Calculated properties

When ThP in Pm-3m, cubic is calculated with PET-MAD-S 1.6 (machine-learned potential), the elastic constant C11 is 153.3 GPa, the elastic constant C12 is 60.41 GPa and the elastic constant C44 is -3.72 GPa. We ran PBEsol on a (001)-oriented Mo4GaS8 surface in F-43m, cubic (slab thickness = 9.7 Å) and found that its density of states within about 0.2 eV of the Fermi level is 0.411 states/eV per atom, its spin polarisation near the Fermi level is -3.97 % and its largest spin moment on one atom is 0.086 μB. When a (100)-oriented LaScAl2O6 surface in Imm2, orthorhombic (slab thickness = 10.6 Å) is calculated with LDA (remark: doubtful: the cells may differ in a second way, such as a distortion that only some of them made, so their differences needn't come from the stated change), the electron affinity is 2.48 eV. When the (001) surface of karrooite (MgTi2O5) in Cmcm (15.0 Å film) is calculated with PBE (remark: doubtful: it includes the strain energy of another functional's geometry), the surface energy is 1.07 J/m². We ran PBE on the (101) surface of WMoSi4 in P4/mmm (5.9 Å film) and found that its work function is 5.06 eV. We ran PBE on a (010)-oriented ScNb2VB4 surface in Amm2, orthorhombic (slab thickness = 8.3 Å) and found that its theoretical band gap is 0.00 eV. When the (100) surface of SnSiO4 in P-421m (6.7 Å film) is calculated with HSE06@PBE, the ionization potential is 9.05 eV. When a (111)-oriented L12 Pt3Mn surface (slab thickness = 4.5 Å) is calculated with RPBE (remark: doubtful), the density of states within about 0.2 eV of the Fermi level is 1.029 states/eV per atom and the spin polarisation near the Fermi level is -4.44 %. We ran r2SCAN on Au5CuSn6 in P-3m1, trigonal (remark: doubtful) and found that its density of states within about 0.4 eV of the Fermi level is 0.308 states/eV per atom. We ran LDA on a 2D sheet of HfZrS2Se2 in Cm, monoclinic (layer number N = 1) and found that its electron affinity is 5.43 eV. We ran PBE+D3(BJ) on HfPtS2Se2 in Pm, monoclinic and found that its mean electron mass is 0.50 electron masses. We ran HSE06 on a (001)-oriented In2PAs surface in P2_13, cubic (slab thickness = 7.4 Å) (remark: doubtful: the cells may differ in a second way, such as a distortion that only some of them made, so their differences needn't come from the stated change) and found that its ionization potential is 5.66 eV. When a 2D sheet of 6H-CdI2 in P-3m1, trigonal (layer number N = 1) is calculated with revPBE+D3(BJ), the theoretical smallest direct gap is 2.985 eV. In experiments on CdI2 (P63mc), the smallest direct gap is 3.8 eV (at an unstated temperature, by optical reflectivity, on a single crystal). We ran PBE on a (100)-oriented ZrPtSi2 surface in Pmn2_1, orthorhombic (slab thickness = 4.1 Å) and found that its surface energy is 1.23 J/m². When G-phase Zr6Co7Al16 is calculated with LDA, the density of states within about 0.4 eV of the Fermi level is 0.723 states/eV per atom. We ran WC on a (001)-oriented bct In surface (slab thickness = 13.6 Å) and found that its work function is 4.05 eV. In experiments on In (tetragonal, I4/mmm), the work function is 4.12 eV. When a (111)-oriented YTh3 surface in Pm-3m, cubic (slab thickness = 11.5 Å) is calculated with r2SCAN+D3(BJ), the work function is 3.63 eV. We ran PBE on the neutral point defect v(Hf) in a sheet of HfSnS2Se2 (supercell of 36 atoms) (remark: doubtful) and found that its density of states within about 0.4 eV of the Fermi level is 0.160 states/eV per atom. We ran r2SCAN on a (010)-oriented TaNbAsP surface in Imm2, orthorhombic (slab thickness = 8.5 Å) and found that its density of states within about 0.2 eV of the Fermi level is 0.643 states/eV per atom. When the point defect Sn(Si) in alpha-cristobalite SiO2 in P4_32_12, tetragonal (1 out of 8) is calculated with PBEsol, the theoretical widest gap near the Fermi level is 4.019 eV and the theoretical gap between filled and empty levels is 4.019 eV. As measured, undoped SiO2 (amorphous, fused silica) has a band gap of 9.0 eV (298 K). When the point defect Al(Zn) (site 3 of 3) in Zn3In2S6 in P3m1, trigonal (1 out of 9) is calculated with rev-vdW-DF2 (remark: doubtful), the net spin moment of the cell is 0.151 μB and the largest spin moment on one atom is 0.011 μB. When a sheet of LaTe3 in Cmcm (2 layers) is calculated with PBE+D3(BJ), the work function is 4.96 eV. In experiments on LaTe3 (Cmcm), the work function is 4.7 eV (film, 20 nm, (010) face, Kelvin probe force microscopy immediately after exfoliation). We ran RPBE on a (111)-oriented vacancy-ordered double perovskite Cs2SnBr6 surface in Fm-3m, cubic (slab thickness = 6.2 Å) (remark: doubtful: it includes the strain energy of another functional's geometry) and found that its surface energy is 0.02 J/m². We ran PBE on Mg3Al3Cd in Cm and found that its theoretical band gap is 0.00 eV. We ran PBEsol on the neutral point defect v(Si) in MnP-type PtSi (-2% biaxial strain in the (001) plane, 32-atom supercell) and found that its density of states within about 0.4 eV of the Fermi level is 0.228 states/eV per atom. We ran PBEsol on the (010) surface of BGaAlP3 in Imm2 (3.6 Å film) and found that its mean distance to the nearest neighbour is 2.101 Å, its distance between the film's outermost nuclei is 3.734 Å and its shortest distance between two atoms is 1.904 Å. When Sn substituting for Cd (site 2 of 2) in CdZnO2 in P3m1 (1 in 8) is calculated with PET-OMat-S (machine-learned potential), the substitution energy is -0.58 eV. We ran PBE on RuRh in P4/mmm and found that its volume is 14.1 Å³ per atom. We ran PBEsol on ScInGeSiO7 in P1 and found that its volume is 12.2 Å³ per atom. When a (010)-oriented NiCu4Al5 surface in Cm, monoclinic (slab thickness = 6.1 Å) is calculated with r2SCAN (remark: doubtful), the density of states within about 0.2 eV of the Fermi level is 0.479 states/eV per atom. When a 2D sheet of WSSe in Pm, monoclinic (2-layer-thick film) is calculated with PBE0@PBE (remark: doubtful), the ionization potential is 5.56 eV. When a 2D sheet of BN in P-6m2, hexagonal (4-layer-thick film) is calculated with LDA (remark: doubtful), the electron affinity is 1.95 eV. In the lab, BN (cubic, F-43m) shows an electron affinity of -0.3 eV.